Calculated properties

TiCu<sub>2</sub>Al (P4/mmm) | r²SCAN | mean density of states in a window of roughly ±0.2 eV centred on E<sub>F</sub>: 0.463 states/eV per atom | average v<sub>F</sub>: 5.909 10⁵ m/s | spin polarization near E<sub>F</sub>: 9.98 % | highest spin magnetic moment among all atomic sites: 0.762 μB
NiAgPd<sub>3</sub>Al (P-6m2) | PET-OMat-S (machine-learned potential) | E<sub>f</sub>: -0.24 eV per atom
YSeF (P6<sub>3</sub>/mmc) | r²SCAN | mean atomic volume: 21.4 Å3/atom [measured: YSeF (Pnma): volume 21.28 Å³/atom (diffraction)]
C<sub>4</sub>H<sub>6</sub>Te<sub>4</sub> (P2<sub>1</sub>/c) | rVV10 | mean atomic volume: 15.7 Å3/atom
W2MoGe6 (C222) | vdW-DF2 | E<sub>f</sub>: 0.42 eV per atom
MnPd<sub>5</sub>As (P4/mmm), 120° spin spiral | GGA-PBEsol | magnetization M: 0.00 μ_B/atom
Cu<sub>3</sub>In<sub>2</sub>Sn<sub>3</sub> (R-3m) | GGA-PBEsol | mean density of states in a window of roughly ±0.2 eV centred on E<sub>F</sub>: 0.332 states/eV per atom
ZnHg<sub>2</sub>SSe<sub>2</sub> (P3m1) | GGA-PBEsol | mean atomic volume: 20.6 Å3/atom
PuAu5 (P6/mmm) | r²SCAN | calculated band gap: 0.00 eV
ordered Fe<sub>3</sub>Sn<sub>0.5</sub>Si<sub>0.5</sub> (P4/mmm), without spin polarization | GGA-PBEsol | mean density of states in a window of roughly ±0.2 eV centred on E<sub>F</sub>: 2.000 states/eV per atom | energy relative to the ferromagnetically initialized state: 215.0 meV per Fe atom
CdTiWO<sub>6</sub> (P-31c) | HSE | calculated minimum direct band gap: 4.168 eV
CsNpCuS<sub>3</sub> (Cmcm), ε_[010] = +3%, uniaxial | HISS | highest spin magnetic moment among all atomic sites: 2.898 μB
CuVAl (I4mm) | MACE-MPA-0 (machine-learned potential) | mean atomic volume: 13.0 Å3/atom
CoPtAl<sub>2</sub> (P2<sub>1</sub>) | GGA-PBEsol | mean density of states in a window of roughly ±0.2 eV centred on E<sub>F</sub>: 0.658 states/eV per atom | spin polarization near E<sub>F</sub>: -18.40 % | highest spin magnetic moment among all atomic sites: 0.564 μB
Zr<sub>3</sub>As<sub>4</sub> (I-43d) | SevenNet-l3i5 (machine-learned potential) | mean atomic volume: 19.5 Å3/atom
Cs<sub>2</sub>SnF<sub>2</sub>Br<sub>4</sub> (C2/m) | GGA-PBEsol | E<sub>f</sub>: -1.86 eV per atom
Ba<sub>3</sub>Cu<sub>6</sub>SiGe<sub>2</sub> (C2/m) | r²SCAN | mean density of states in a window of roughly ±0.4 eV centred on E<sub>F</sub>: 0.389 states/eV per atom
Co<sub>3</sub>CuAl<sub>4</sub> (P4/mmm) | MACE-MPA-0 (machine-learned potential) | Hill-averaged shear modulus G<sub>H</sub>: 88.69 GPa | Young's modulus E in the Hill approximation: 227.1 GPa | single-crystal elastic constant C11: 262.2 GPa | single-crystal elastic constant C12: 124.0 GPa | single-crystal elastic constant C13: 137.9 GPa | single-crystal elastic constant C33: 227.0 GPa
Fe<sub>5</sub>Zn<sub>4</sub>Si (P4/mmm) | GGA-PBEsol (remark: without LO-TO splitting) | top zone-centre optical mode: 361 1/cm
C<sub>18</sub>H<sub>8</sub>B<sub>2</sub>N<sub>4</sub>O<sub>4</sub> (P-1), at 1 GPa | r²SCAN+rVV10 | mean atomic volume: 10.2 Å3/atom [measured: C18H8B2N4O4 (P-1) at ambient pressure: volume 11.64 Å³/atom (173 K, diffraction)]
ordered Ta<sub>0.5</sub>Nb<sub>0.5</sub>C (P-6m2), at 10 GPa | HSE | mean density of states in a window of roughly ±0.2 eV centred on E<sub>F</sub>: 0.272 states/eV per atom | average v<sub>F</sub>: 7.027 10⁵ m/s
C<sub>9</sub>H<sub>5</sub>N (P-1), at 1.5 GPa | RS-DDH | calculated minimum direct band gap: 4.933 eV
ordered InZrSe<sub>1.5</sub>S<sub>1.5</sub> (Pm), ε<sub>biax</sub> = +2% in the (001) plane | GGA-PBEsol | mean density of states in a window of roughly ±0.2 eV centred on E<sub>F</sub>: 0.603 states/eV per atom | average in-plane stress (tensile positive): 0.930 GPa
Cd<sub>3</sub>Lu<sub>4</sub>Ga (P4/mmm) | GGA-PBEsol | mean density of states in a window of roughly ±0.2 eV centred on E<sub>F</sub>: 0.710 states/eV per atom
Hf3FeRh2 (P4/mmm) | r²SCAN (remark: doubtful) | magnetization M: 0.22 μ_B/atom
YAu<sub>4</sub>Ag<sub>2</sub> (I4/mmm), ε<sub>biax</sub> = -2% in the (001) plane | GGA-PBEsol | mean atomic volume: 18.3 Å3/atom
Sc<sub>2</sub>VAsO<sub>8</sub> (I-4) | GGA-PBEsol | mean atomic volume: 10.3 Å3/atom
Bi<sub>2</sub>GeO<sub>5</sub> (Cmc2<sub>1</sub>) | DD-r²SCANH | calculated band gap: 4.26 eV [measured: Bi2GeO5 (orthorhombic, Cmc21): optical gap 3.35 eV (powder, nanostructure, from absorption edge near 370 nm, nanosheet microflowers, UV-vis diffuse reflectance)]
CaCd<sub>2</sub>S<sub>3</sub> (C2/m) | GGA-PBEsol | static ε<sub>r</sub>: 22.8
Ga<sub>7</sub>P<sub>2</sub>Bi<sub>2</sub>Sb<sub>3</sub> (R3m), at 4 GPa | r²SCAN | relative change in volume ΔV/V<sub>0</sub>: -6.063 %
CaLa<sub>2</sub>CoBi (Imma), ε<sub>biax</sub> = +1% in the (001) plane | vdW-DF3-opt1 | mean density of states in a window of roughly ±0.2 eV centred on E<sub>F</sub>: 0.730 states/eV per atom
PbGe<sub>3</sub>Si<sub>14</sub>C<sub>2</sub> (Pm), ε<sub>biax</sub> = -2% in the (100) plane | r²SCAN | maximum distance from Ge to its first-shell neighbors: 2.394 Å | out-of-plane strain normal to (100): 1.595 %